Within MACE-MPA-0 (machine-learned potential), Nb7MoN8 (Pmm2) (+2.4% biaxial strain in the (010) plane) is found to have an E_strain of 17.77 meV per atom and a mean in-plane normal stress in the tension-positive convention of 10.92 GPa.
Within revTPSS, Ge3Si7 (Imm2) (+1.5% biaxial strain in the (001) plane) (remark: doubtful: the gap is so narrow that the bands may be inverted) is found to have a hole effective mass (harmonic mean over directions) of 0.176 mₑ.
10H-ZnS (P6_3mc) (-0.8% biaxial strain in the (0001) plane) was studied in DFT-PBE, where its calculated smallest valence-to-conduction band gap at the same k-point equals 2.048 eV. Experiment gives unstrained ZnS (F-43m) a band gap of 3.7 eV (295 K, optical transmission).
Ag2MgHgAs2S6 (P1) (+1.5% uniaxial strain along [100], other dimensions held) was studied in mBJ, where its calculated band-gap energy equals 2.2 eV.
Within DFT-PBE, tetragonal BaFe2As2 (I4/mmm) (remark: doubtful) is found to have a length of lattice vector c of 12.70 Å. As measured, it has a = 3.963, c = 13.022 Å (powder XRD).
Within DFT-PBEsol, NaZnP (P4/nmm) (+1.5% uniaxial strain along [001]) is found to have an E_strain of 0.692 meV per atom and a uniaxial tensile stress (negative in compression) of 0.997 GPa.
VPtSi (F-43m) was studied in rSCAN, where its DOS within ~0.2 eV of EF equals 0.636 states/eV per atom, its average Fermi velocity equals 1.853 10⁵ m/s, its DOS spin polarization near EF equals 100 % and its maximum local spin moment equals 1.068 μB.
Within DFT-PBEsol, NaCoCl3 (Cmcm) (+1.6% biaxial strain in the (001) plane, other dimensions held) is found to have a net magnetization of 0.6 μB/atom.
Within DFT-r2SCAN, Zr3AlC2 (P6_3/mmc) (on the lattice of Ti3AlC2) is found to have an average nearest-neighbour interatomic distance of 2.259 Å and a first-shell ⟨d⟩ at the Zr site of 2.188 Å.
Within DFT-PBEsol, Ge2ZrSiO6 (Pmm2) is found to have a volume of 12 Å³/atom.
Within MEAM (force field), Fe7Co6Ni (P2/m) (+1% biaxial strain in the (001) plane) is found to have a volume of 12 Å³/atom.
Within PET-OMAD-S (machine-learned potential), SbGa2As3 (P3m1) is found to have a lowest zone-centre optic mode frequency (negative when imaginary) of 27.22 cm-1.